{"compound": "LiAuB₂C₂", "space_group": "Imm2, #44", "method": "PET-OMAD-S (machine-learned potential)", "cell volume per atom [Å³/atom]": 9.6}
{"compound": "NbPtSe₂Te₂", "space_group": "P2/m, #10", "method": "DFT-LDA", "remark": "doubtful: it relaxed to a cell whose proportions differ from the given one's by over 8%", "cell volume per atom [Å³/atom]": 23.4}
{"compound": "Sb₅GaN₄As₂", "space_group": "P31m, #157", "method": "GGA-PBEsol", "cell volume per atom [Å³/atom]": 19.9}
{"compound": "TiMoN2", "space_group": "P-6m2", "system": "-3% biaxial strain in the (10-10) plane", "method": "PET-OMat-S (machine-learned potential)", "cell volume per atom [Å³/atom]": 9.5}
{"compound": "Ta₃NbO₁₀", "space_group": "Pm, #6", "system": "biaxially strained by +1% in the (001) plane", "method": "GGA-PBEsol", "cell volume per atom [Å³/atom]": 14.0}
{"compound": "Sc₂Ni₂Sn", "space_group": "P4/mbm, #127", "method": "PET-OMat-S (machine-learned potential)", "cell volume per atom [Å³/atom]": 17.1, "measured": "volume 17.00 Å³/atom (diffraction)"}
{"compound": "FePd (iron palladium)", "space_group": "R-3m, #166", "method": "MEAM (force field)", "cell volume per atom [Å³/atom]": 13.7}
{"compound": "SnSbF", "space_group": "P-6m2, #187", "method": "WC", "cell volume per atom [Å³/atom]": 20.5}
{"compound": "Ti₂NbVN₄", "space_group": "C2/m, #12", "system": "biaxially strained by +1.6% in the (100) plane", "method": "MACE-MPA-0 (machine-learned potential)", "cell volume per atom [Å³/atom]": 9.8}
{"compound": "BaMnAs", "space_group": "P2₁2₁2₁, #19", "method": "GGA-PBE", "cell volume per atom [Å³/atom]": 26.5}
{"compound": "CdZnSeTe", "space_group": "R3m, #160", "method": "GGA-PBE", "cell volume per atom [Å³/atom]": 29.4}
{"compound": "GaAlP2", "space_group": "P3m1", "method": "GGA-PBEsol", "cell volume per atom [Å³/atom]": 20.2}
{"compound": "MgY₂NiAg", "space_group": "Cmmm, #65", "method": "PET-OMat-S (machine-learned potential)", "cell volume per atom [Å³/atom]": 22.5}
{"compound": "wurtzite gallium phosphide", "space_group": "P6₃mc, #186", "system": "+2.4% [11-20] uniaxial strain", "method": "vdW-DF-C09", "cell volume per atom [Å³/atom]": 21.0, "measured": "unstrained GaP (F-43m): volume 20.24 Å³/atom (diffraction)"}
{"compound": "TaGeSi", "space_group": "I4mm", "method": "GGA-PBE", "cell volume per atom [Å³/atom]": 15.6}
{"compound": "Hf₂Ti₂NbN₅", "space_group": "R3m, #160", "method": "GGA-PBE", "cell volume per atom [Å³/atom]": 10.7}